Task: estimate the r2SCAN meta-GGA result for IrSiS (space group P21/c, no. 14) (remark: doubtful).
Answer: hole mass (harmonic mean over directions) 0.359 m_e

Task: estimate the rev-vdW-DF2 result for TiZr2WN4 (space group Pmm2, no. 25).
Answer: volume 10.8 Å³/atom

Experimentally, ZnS (P63mc) has a volume of 19.81 Å³/atom (4-layer polytype, diffraction).
Q: What does AM05 give for 4H-ZnS (space group P63mc, no. 186)?
A: The volume is 19.4 Å³/atom.

Task: estimate the r2SCAN meta-GGA result for SnCuYSe2S (space group Cc, no. 9) ((100)-plane biaxial strain: +2.4%).
Answer: lowest optical phonon at the zone centre (negative if imaginary) 47.39 cm⁻¹, mean electronic relative permittivity 8.498 and long-wavelength refractive index (mean over directions) 2.915

Q: What does r2SCAN meta-GGA give for BeKP (space group P-6m2, no. 187)?
A: The energy of formation is -0.56 eV/atom.

Q: What does r2SCAN meta-GGA give for Pt2InF8 (space group C2/m) (+3% biaxial strain in the (010) plane)?
A: The volume is 16.0 Å³/atom.

Task: estimate the SCAN+rVV10 result for Hf2YN3 (space group P-3m1, no. 164).
Answer: energy of formation -2.07 eV/atom

Q: What does SCAN give for VNb2B4 (space group Immm, no. 71)?
A: The density of states within about 0.2 eV of the Fermi level is 0.355 states/eV per atom.

Q: What does WC give for AlZnV4C2 (space group P-6m2, no. 187) (constrained to the V4AuAlC2 lattice)?
A: The computed band gap is 0.00 eV.

Task: estimate the DFT-LDA result for SnSr2 (space group Fm-3m, no. 225).
Answer: elastic constant C44 14.65 GPa, Poisson's ratio (Hill average) 0.258, longitudinal speed of sound in a polycrystal 3.575 km/s, transverse speed of sound in a polycrystal 2.041 km/s and elastic Debye temperature 198.0 K

Task: estimate the PET-OMat-S (machine-learned potential) result for Ba2SiS4 (space group P21/m, no. 11).
Answer: volume 28.2 Å³/atom

Task: estimate the HSE12s result for SrCu2O3 (space group Pmmn) (-1.5% uniaxial strain along [001]).
Answer: computed band gap 0.00 eV